DFT results

SevenNet-0 (machine-learned potential) predicts that Al substituting for Si (site 1 of 2) in SnSiGe2 (P-4m2) (1 in 8) has a substitution energy E_sub of -0.1 eV.
Experiment gives LiH4PCO3 (P21/c) a volume of 9.95 Å³/atom (85 K, diffraction). r2SCAN+D3(BJ) gives LiH4PCO3 (P2_1/c, #14) (remark: doubtful: the cell isn't fully relaxed) a volume of 10 Å^3/atom.
WC gives the (11-20) ordered In0.6Al0.4Sb surface (R3m, #160) (6.8 Å thick layer) an ionization potential (IP) of 4.7 eV.
SevenNet-l3i5 (machine-learned potential) gives Nb3Hf2VGeSi2 (Amm2) an enthalpy of formation of -0.5 eV per atom.
BLYP predicts that Ti6C3S2 (C2/m, #12) has a volume of 14 Å^3/atom.
HSE06 gives the (100) surface of Ag2CuSnSe4 (I-42m) (11.4 Å film) a theoretical E_gap of 0.0 eV.
PBEsol+D3(BJ) predicts that a freestanding sheet of SbSe2 (R-3m, #166) (2 monolayers) has a mean density of states in a window of roughly ±0.2 eV centred on EF of 0.651 states/eV per atom.
MACE-MPA-0 (machine-learned potential) gives Ti4Co3Pd (R-3m, #166) a volume of 14 Å^3/atom.